formula  symmetry  case  method  result  expt.
Ti2TaNbGe2  P-4m2  -  DFT-PBEsol  calculated electronic band gap 0.00 eV  -
V3NbPt4  I4/mmm, #139  -  hybrid DFT (HSE06)  calculated electronic band gap 0.00 eV  -
CdKSbCl6  P312, #149  -1% biaxial strain in the (0001) plane  hybrid DFT (HSE06)  wavenumber of the lowest-lying optical phonon at the Brillouin zone centre (negative if imaginary) 29.97 cm-1  -
AgCu2Sn2  P-6m2  -  DFT (LDA)  K0 98 GPa  -
GaSc2N3  I4/mmm, #139  +2% biaxial strain in the (001) plane, other dimensions held  hybrid DFT (HSE06)  average distance from each atom to its closest neighbor 2.135 Å; shortest Sc–neighbor distance in the first coordination shell 2.134 Å; maximum distance from Sc to its first-shell neighbors 2.311 Å  -
La3As2P  P-3m1, #164  -  DFT-PBEsol  density of states within about 0.2 eV of the Fermi energy 0.116 states/eV per atom; shear modulus (VRH average) 43.17 GPa; Young's modulus (Voigt–Reuss–Hill average) 108.2 GPa; elastic stiffness c11 127.3 GPa; elastic stiffness c12 38.60 GPa; elastic stiffness c13 53.33 GPa  -
VTaCSi  P-3m1, #164  -  DFT (r2SCAN)  ΔEf -0.57 eV/atom  -
HfS3  P2_1/m, #11  +3% uniaxial strain along [100], other dimensions held  HSE06+D3  calculated lowest direct band-gap energy E_dir 1.954 eV; E_strain 5.540 meV per atom; uniaxial normal stress (compression negative) 2.876 GPa  HfS3 (monoclinic ZrSe3-type, P21/m): smallest direct gap 2.3 eV (nanostructure, UV-vis-NIR absorption)